Calculated properties

We ran DFT-HSE06 on orthorhombic K2S (Pnma) and found that its computed band gap is 3.44 eV.
When orthorhombic CdSeO4 (Pmn21) is calculated with DFT-HSE06, the computed band gap is 4.22 eV.
We ran DFT-HSE06 on orthorhombic CsLiTlVO4 (Cmc21) and found that its computed band gap is 5.16 eV.
We ran r2SCAN+rVV10 on tetragonal K3PdH3 (P4/mmm) and found that its computed band gap is 1.07 eV.
We ran DFT-r2SCAN on tetragonal Tl3SI (P4mm) and found that its computed band gap is 1.02 eV.
When CsMgInSb2 (I-4m2) is calculated with r2SCAN+rVV10, the computed band gap is 0.39 eV.
When monoclinic Na3Sm2(BO3)3 (Cm) is calculated with DFT-HSE06 (remark: 4f levels left out), the computed band gap is 5.71 eV.
We ran DFT-r2SCAN on orthorhombic Na2Pd3O4 (Immm) and found that its computed band gap is 0.58 eV.
We ran DFT-r2SCAN on Mg2Zn3Ge4As9 (C2) and found that its computed band gap is 0.00 eV.
When AgAlSnSe4 (tetragonal) is measured, the band gap is 1.85 eV. We ran DFT-HSE06 on AgAlSnSe4 (I-4) and found that its computed band gap is 2.04 eV.
As measured, In2S3 (β, I41/amd) has a band gap of 2.0 eV. When In2S3 (Pbcn) is calculated with r2SCAN+rVV10, the computed band gap is 0.99 eV.
We ran r2SCAN+rVV10 on Y2HS2 (P63/mmc) and found that its computed band gap is 0.00 eV.
Experiment gives Ag2CO3 (P21/m) a band gap of 2.5 eV (monoclinic). We ran HSE06+D3 on monoclinic Ag2CO3 and found that its computed band gap is 2.01 eV.
When orthorhombic PbBiOF3 (Pmm2) is calculated with DFT-HSE06, the computed band gap is 3.69 eV.
When tetragonal NaLiS (P4/nmm) is calculated with DFT-HSE06, the computed band gap is 4.21 eV.
Experiment gives SnCl2 (Pnma) a band gap of 3.9 eV. When cotunnite-type SnCl2 (Pnma) is calculated with DFT-HSE06, the computed band gap is 3.48 eV.
When orthorhombic RbAlBr4 (Pnma) is calculated with DFT-r2SCAN, the computed band gap is 4.96 eV.
In the lab, Sr2Sb2O2S3 (P21/c) shows a band gap of 2.44 eV (powder, diffuse reflectance). When monoclinic Sr2Sb2O2S3 (C2/c) is calculated with DFT-HSE06, the computed band gap is 2.26 eV.
We ran DFT-HSE06 on Cs2PbSnF6 (R3) and found that its computed band gap is 4.61 eV.
We ran DFT-r2SCAN on tetragonal Ti2CoAl3 (P4/mmm) and found that its computed band gap is 0.00 eV.
We ran DFT-HSE06 on orthorhombic CaPb2F6 (Immm) and found that its computed band gap is 5.78 eV.
We ran DFT-HSE06 on SbOCl (P21/c) and found that its computed band gap is 4.22 eV.
We ran DD-r2SCANH with spin-orbit coupling on trigonal AgScSe2 (P3m1) and found that its computed band gap is 1.98 eV.
We ran GW (G0W0@r2SCAN) on La2O2Te (I4/mmm) (start: r²SCAN) and found that its computed band gap is 3.34 eV.